1. PbSnSeTe in P4mm, tetragonal: PET-OMat-S (machine-learned potential) volume 32.0 Å³/atom
2. MnCoPt2Ni2 in P2/m, monoclinic: HSE06 (remark: doubtful) volume 13.6 Å³/atom
3. Cu2SO3 in P21/c: PBEsol volume 11.2 Å³/atom
4. Mo2Ru3 in P3m1, at 12 GPa: r2SCAN volume 13.9 Å³/atom
5. VAl4 in Im-3m, cubic: MACE-MPA-0 (machine-learned potential) volume 19.8 Å³/atom
6. KMg4Bi3 in R-3m, rhombohedral: MS2 volume 32.2 Å³/atom
7. Mn4Fe2GeSi in P-4m2, -2.4% biaxial strain in the (001) plane: PBEsol (remark: doubtful) volume 10.7 Å³/atom
8. Co4Rh in I4/m, tetragonal, at 16 GPa: LDA (remark: doubtful) volume 10.0 Å³/atom
9. RhPtCuAl6 in P4mm, tetragonal: r2SCAN volume 16.7 Å³/atom
10. PbBi2S4 in Cmcm, orthorhombic: PET-MAD-S 1.6 (machine-learned potential) volume 26.5 Å³/atom; vs experiment: PbBi2S4 (Pnma): volume = 24.86 Å³/atom (diffraction)
11. T′-La2CuO4: AM05 volume 14.1 Å³/atom; vs experiment: La2CuO4 (Cmce): volume = 13.58 Å³/atom (diffraction)
12. Co2In2SnSb in R3m, rhombohedral: PBEsol volume 19.0 Å³/atom
13. InGaPAs in Cm, +1% uniaxial strain along [001]: r2SCAN volume 24.4 Å³/atom
14. HfSnO4 in Pm, monoclinic: PBEsol volume 11.6 Å³/atom
15. KAlSeS in P-1, triclinic, P-1 order with 71% unlike pairs: r2SCAN volume 28.4 Å³/atom
16. ordered In0.5Al0.5Se0.25S0.75 in C2/m, monoclinic: PBEsol volume 25.8 Å³/atom
17. Ba2PtCu in R3m, rhombohedral, -2.25% biaxial strain in the (0001) plane: optB88-vdW volume 35.6 Å³/atom
18. RuInO4 in P21/c, monoclinic, +3% biaxial strain in the (001) plane: PET-OMat-S (machine-learned potential) volume 12.5 Å³/atom
19. Fe2Pd8Pt in C2/m, monoclinic: EAM (force field) volume 14.2 Å³/atom
20. Hf3Pb in Pm-3n: SOGGA volume 21.4 Å³/atom
21. CuN3 in I41/amd, tetragonal: r²SCAN+rVV10 volume 11.2 Å³/atom
22. CdN3 in P21/c, monoclinic, at 8 GPa: HSE06+D3 volume 13.0 Å³/atom
23. TiTa2NiAl8 in Fmmm, orthorhombic, Fmmm order with 80% unlike pairs: PET-OMat-S (machine-learned potential) volume 15.6 Å³/atom
24. Ti4CuAl in P4/mmm, tetragonal, +1.5% biaxial strain in the (110) plane: r2SCAN volume 16.2 Å³/atom
25. Ni7Si in Fm-3m, cubic, +2.4% uniaxial strain along [111]: SevenNet-l3i5 (machine-learned potential) volume 10.9 Å³/atom
26. HgBr in I4/mmm, tetragonal: r²SCAN+rVV10 volume 30.2 Å³/atom; vs experiment: volume = 30.00 Å³/atom (diffraction)
27. Na2Sc2As2O in I4/mmm, tetragonal, +1.2% uniaxial strain along [001]: r2SCAN volume 20.1 Å³/atom
28. NiTi in P-3, -2% biaxial strain in the (0001) plane: r2SCAN volume 13.2 Å³/atom; vs experiment: unstrained NiTi (P-3): volume = 13.66 Å³/atom (diffraction)
29. SiSb4Te7 in P-3m1, trigonal, +1.2% biaxial strain in the (0001) plane: r²SCAN+rVV10 volume 31.8 Å³/atom
30. CeNiAlSi3 in Cmcm, orthorhombic: r2SCAN volume 16.5 Å³/atom
31. MgVF6 in C2/m, monoclinic, C2/m order with 56% unlike pairs: PBEsol volume 13.5 Å³/atom
32. GeSc2Te4 in I-4: PBEsol volume 35.2 Å³/atom